C4H6O4 [P21/c] was studied in rVV10, where its V/N equals 9 Å³/atom. When it is measured, the volume is 9.83 Å³/atom (200 K, diffraction).
NbZrCAs [P63mc] was studied in r²SCAN, where its V/N equals 15 Å³/atom.
Within GGA-PBEsol, the Pt-Ag compound Pt5Ag3 [R-3m] is found to have a V/N of 15 Å³/atom.
Within MACE-MPA-0 (machine-learned potential), Gd3InO [Pm-3m] is found to have a V/N of 23 Å³/atom.
Within GGA-PBEsol, CoVO4 [Cmmm] (+1% biaxial strain in the (100) plane) is found to have a V/N of 9 Å³/atom.
AlGa2N2P [Imm2] was studied in GGA-PBEsol, where its V/N equals 14 Å³/atom.
SrFeBi2O6 [R3] was studied in PET-OMat-S (machine-learned potential), where its V/N equals 15 Å³/atom.
Within PET-OMat-S+D3(BJ) (machine-learned potential), the tin fluoride SnF4 [C2/c] (at 1 GPa) is found to have a V/N of 12 Å³/atom. In the lab, SnF4 (I4/mmm) at ambient pressure shows a volume of 13.01 Å³/atom (diffraction).
Within r2SCAN+D3(BJ), C8H20Cu2I2N4S4 [P-1] (at 0.5 GPa) is found to have a V/N of 12 Å³/atom. Measurements on C8H20Cu2I2N4S4 (P-1) at ambient pressure find a volume of 12.75 Å³/atom (296 K, diffraction).
C2H5NO2 [P1] (at 4 GPa) was studied in LDA, where its V/N equals 6 Å³/atom. Experiment gives C2H5NO2 (P1) at ambient pressure a volume of 7.68 Å³/atom (100 K, diffraction).
Within GGA-PBEsol, the hafnium titanium chromium carbide HfTi2CrC4 [C2/m] is found to have a V/N of 10 Å³/atom.
Within r²SCAN, ScTaZr6 [P-6m2] is found to have a V/N of 23 Å³/atom.